In3GaS4, ultrathin sheet, +0.5% biaxial strain in its plane by PBE -> computed VBM–CBM gap 1.9 eV
monoclinic LiMnSeTe [Cm] by PBEsol -> net spin moment 0.0 μ_B/atom
P2Se3, ultrathin sheet by PBE (remark: doubtful: it relaxed to a cell whose proportions differ from the given one's by over 8%) -> directionally averaged hole effective mass (harmonic mean) 3.285 m₀
YScAlN3 [Imm2] by r2SCAN -> distance from Y to its farthest first-shell neighbor 2.380 Å
KCr3As5O19 [Cm] by PBE+U -> net spin moment 0.2 μ_B/atom
orthorhombic AuHgSn8 [C222] by LDA (remark: doubtful) -> mean density of states in a window of roughly ±0.2 eV centred on EF 0.365 states/eV per atom
monoclinic GeSiN2O [P21], +2.25% biaxial strain in the (100) plane by PBEsol -> me* 0.41 m₀
cubic LiAlPtSn [F-43m] by PET-MAD-S 1.6 (machine-learned potential) -> bulk modulus K 99 GPa
trigonal Hf2NbO6 [P-3m1], +1.5% uniaxial strain along [1-100], other dimensions held by PBEsol -> mean density of states in a window of roughly ±0.2 eV centred on EF 0.691 states/eV per atom, energy relative to the unstrained structure 2.465 meV/atom, applied uniaxial stress (σ > 0 for tension) 5.548 GPa
MgZnO2 [R3m], +2.4% biaxial strain in the (0001) plane by LDA (remark: doubtful) -> directionally averaged hole effective mass (harmonic mean) 0.707 m₀
CsCl-type YZn by LDA -> C44 46.62 GPa, Voigt-Reuss-Hill Poisson ratio ν_VRH 0.288, polycrystalline longitudinal sound velocity 4.406 km s⁻¹, aggregate shear-wave velocity VS 2.404 km s⁻¹, θD from the mean sound velocity 289.5 K [experimental value: C44 = 47.3 GPa (single crystal, single-crystal measurement), Debye temperature = 306.8 K (single crystal, from elastic constants, single-crystal elastic constants)]
monoclinic Co3Ni2Si10 [C2/m], -2% uniaxial strain along [100] by PBEsol -> mean density of states in a window of roughly ±0.4 eV centred on EF 0.218 states/eV per atom, energy relative to the unstrained structure 4.132 meV/atom, applied uniaxial stress (σ > 0 for tension) -5.339 GPa